Simulation summary

crystal	space group	system	lab value	method	remark	result
AsCu3S4	No. 31	-	volume 18.37 Å³/atom (diffraction)	HSE06	-	volume 18.5 Å³ per atom
ClHOZn	No. 186	-	-	r2SCAN+rVV10	-	density-of-states mass of the electrons 0.34 mₑ; density-of-states mass of the holes 6.66 mₑ; electrons' least distance to the next band, among the states near their edge 1.84 eV; electron mass in the lightest direction 0.33 mₑ; electron mass in the heaviest direction 0.36 mₑ; distance from the electrons' edge to the other spin's 0.00 eV
yttrium cadmium fluoride (Y4Cd3F18)	No. 217	-	-	PBEsol	-	density 5.67 g/cm³
silver sulfide (Ag2S5)	No. 5	-	-	r2SCAN+rVV10	-	density 4.26 g/cm³; energy above competing phases 103 meV/atom; cohesive energy 3.08 eV/atom
Sr16Ti15PoO48	P-1	-	-	HSE06	-	volume 12.1 Å³ per atom
Tm2Hf2O7	P1	-	-	HSE06, of the electrons alone, at long wavelengths	-	birefringence 0.038; refractive index 1.987
intermetallic YZrRe3Os	No. 187	-	-	r2SCAN	-	formation energy -0.34 eV per atom
nickel boride (Ni4B3)	No. 20	(310) facet, no spin	-	r2SCAN	-	surface energy 2.41 J/m²
HLi53N18	No. 156	(0001) facet	-	r2SCAN	may be polar	surface energy 0.77 J/m²
K2AlF5	P4/mmm	-	-	r2SCAN	-	magnetic moment 0.00 μB per atom
lead technetium oxide (PbTcO3)	No. 36	-	-	r2SCAN	-	magnetic moment 0.00 μB per atom
intermetallic Rb2Na	No. 194	(10-14) facet	-	r2SCAN+rVV10	-	surface energy 0.12 J/m²
titanium niobium lead boride (Ti3Nb3Pb2B)	No. 189	-	-	PBEsol	-	calculated band gap 0.00 eV
magnesium zinc sulfide (MgZn2S3)	No. 36	-	-	HSE06	-	calculated least direct gap 3.78 eV; density 3.33 g/cm³; energy above competing phases 11 meV/atom
Ti3CrC4	P63/mmc	-	-	PBEsol	-	volume 9.4 Å³ per atom
strontium bismuth telluride (Sr5Bi2Te2)	No. 63	-	-	HSE06	-	calculated least direct gap 1.14 eV; calculated band gap with spin-orbit coupling 0.82 eV
Mg2Cu3Be	P4332	-	-	r2SCAN	-	density 5.19 g/cm³; energy above competing phases -3 meV/atom; cohesive energy 3.28 eV/atom; states at Fermi level 0.42 per eV per atom
Be4Sb2Te3	No. 141	-	-	r2SCAN+rVV10	-	magnetic moment 0.00 μB per atom
ordered W0.75Mo0.25C	No. 194	-	-	r2SCAN	-	volume 10.4 Å³ per atom
Ge4Lu7O20Rh	No. 1	(10-2) facet	-	r2SCAN	-	surface energy 1.11 J/m²
Li4Mg2S4Sb2Sr3	No. 164	neutral vacancy on the S sublattice, S-rich	-	r2SCAN+rVV10	-	formation energy 5.18 eV
thorium protactinium selenide (ThPaSe4)	No. 10	(001) facet	-	r2SCAN+D4	-	work function 4.40 eV
calcium indium oxide (CaIn2O4)	No. 227	-	-	a fit to the RPA's screening (on r2SCAN's bands)	-	inverse range of the screening 1.37 Å⁻¹
Ba14Ag13ZnSiSb13	P-6	-	-	HSEsol	-	calculated band gap 0.40 eV